DFT results

According to vdW-DF3-opt2, CuGePS in R3m has a D(E) averaged from about 0.2 eV below to about 0.2 eV above E_F of 0.089 states/eV per atom.
At the HSE12 level, Gd2BiO2 in I4/mmm (+1% uniaxial strain along [001]) (remark: without LO-TO splitting) shows a maximum zone-center phonon frequency (no LO-TO splitting) of 519 cm-1.
At the PBEsol level, Fe₂Ni₂Ga in R3̄m shows a transverse wave speed c_T in a polycrystalline solid of 2.344 km/s and a Debye characteristic temperature from elastic data of 351.5 K.
According to r2SCAN, PbSiO₃ (lead metasilicate) in Pm3̄m (-3% (001) biaxial strain) (remark: doubtful: two programs disagree under PBEsol) has a frequency of the lowest Γ-point optical mode (negative values denote imaginary frequencies) of -258.8 cm-1.
According to HSE06, GeSe₂ (germanium diselenide) in I4̄2d (-3% (110) biaxial strain) has a calculated direct gap E_g,dir of 2.821 eV. When unstrained GeSe2 (P21/c) is measured, the band gap is 2.5 eV (crystalline).
At the PBEsol level, In₂STeSe in Cc (remark: doubtful) shows a static relative permittivity of 14.
At the r²SCAN+SOC level, TaW₂ReP₄ in P6̄m2 shows a V/N of 15 Å³/atom.
At the vdW-DF-cx level, PbSnS₃ in C2/m shows a frequency of the lowest Γ-point optical mode (negative values denote imaginary frequencies) of -58.11 cm-1.
According to MACE-MPA-0 (machine-learned potential), Ga₂AlN₂As in P3m1 (remark: without LO-TO splitting) has a maximum zone-center phonon frequency (no LO-TO splitting) of 560 cm-1.
At the r2SCAN level, BaZn3 in P4/mmm shows a V/N of 23 Å³/atom.
At the SevenNet-0 (machine-learned potential) level, MnIrCu₂ in I4/mmm shows a Hill shear modulus of 46.24 GPa, a VRH Young's modulus of 125.1 GPa, a stiffness matrix element C11 of 185.6 GPa, a stiffness matrix element C12 of 155.6 GPa, a stiffness matrix element C13 of 108.7 GPa and a stiffness matrix element C33 of 174.3 GPa.
According to MACE-MPA-0 (machine-learned potential), MgGe₂Zn₄O₇ in R3m has a frequency of the lowest Γ-point optical mode (negative values denote imaginary frequencies) of -36.42 cm-1.
According to LDA, MgTiRhTl in F4̄3m has a frequency of the lowest Γ-point optical mode (negative values denote imaginary frequencies) of 150.2 cm-1 and a Δn (n_e − n_o) of 0.000.
According to HSE06, BeCdSi2As4 in I-4 has a calculated bandgap of 1.8 eV.
At the PET-OMAD-S (machine-learned potential) level, hexagonal hafnium diboride (+2% axial strain in the [11̄00] direction) shows a frequency of the lowest Γ-point optical mode (negative values denote imaginary frequencies) of 405.8 cm-1.
According to WC, wurtzite cadmium selenide has a calculated bandgap of 0.5 eV. Experimentally, it has a band gap of 1.75 eV (hexagonal).
At the r2SCAN level, CuSn2 in Fm-3m shows a density of 7.522 g/cc, a mean nearest-neighbour distance of 2.784 Å, a unit-cell edge length a of 6.429 Å and a mean distance between the copper site and the 8 closest atoms of 2.784 Å.
According to LDA, CsPbBiI₆ in P312 (remark: doubtful: it relaxed to a cell whose proportions differ from the given one's by over 8%) has an E_form of -1.1 eV atom⁻¹.
According to r2SCAN, Ti₈Fe₃Ni in P422 has a V/N of 15 Å³/atom.
At the PBEsol level, Cs₂GeCl₅I in I4mm (+1.5% (110) biaxial strain) shows a frequency of the lowest Γ-point optical mode (negative values denote imaginary frequencies) of 28.79 cm-1.
According to WC, Ru3IrNi2 in P3m1 has a D(E) averaged from about 0.2 eV below to about 0.2 eV above E_F of 1.278 states/eV per atom.
At the LDA level, L12 CrPd3 in Pm-3m shows a total magnetic moment per atom of 0.0 μB/atom.
At the PBEsol level, NbVW2 in Cmmm (remark: without LO-TO splitting) shows a maximum zone-center phonon frequency (no LO-TO splitting) of 268 cm-1.
According to LDA, CsMnAs in P4/nmm (remark: not the ground state) has a D(E) averaged from about 0.2 eV below to about 0.2 eV above E_F of 0.890 states/eV per atom, a DOS spin polarization near E_F of -40.99 % and a largest atomic spin magnetic moment of 1.927 μ_B. When CsMnAs (P4/nmm) is measured, the ordered moment is 4.07 μB (powder, for Mn, 10 K, neutron diffraction).
At the SevenNet-0 (machine-learned potential) level, Mo₃Co₂Ni in P6̄m2 (remark: without LO-TO splitting) shows a maximum zone-center phonon frequency (no LO-TO splitting) of 275 cm-1.
At the MVS level, Ca₂SnTe₃ in P3̄m1 shows a calculated direct gap E_g,dir of 1.963 eV.
According to HLE17, CuC2N3 in Cmcm (-1% biaxial strain in the (010) plane) has a calculated direct gap E_g,dir of 3.785 eV.
According to SCAN, ScNiAs in F4̄3m has a V/N of 16 Å³/atom.
At the LAK level, BeZnS2 in P-4m2 (-1.5% uniaxial strain along [001]) shows an energy difference ΔE with respect to the unstrained lattice of 1.192 meV atom⁻¹ and an axial stress under uniaxial loading (tensile positive) of -1.341 GPa.
According to r2SCAN, Rb₂AuI in R3m has a frequency of the lowest Γ-point optical mode (negative values denote imaginary frequencies) of 41.15 cm-1.
According to r2SCAN, Ba₂TiMnSe₆ in P3̄m1 (+2.25% (0001) biaxial strain) (remark: not the ground state; without LO-TO splitting) has a maximum zone-center phonon frequency (no LO-TO splitting) of 301 cm-1.
At the HSE06 level, LaBi₂O₄I in P4/mmm shows a calculated direct gap E_g,dir of 2.425 eV.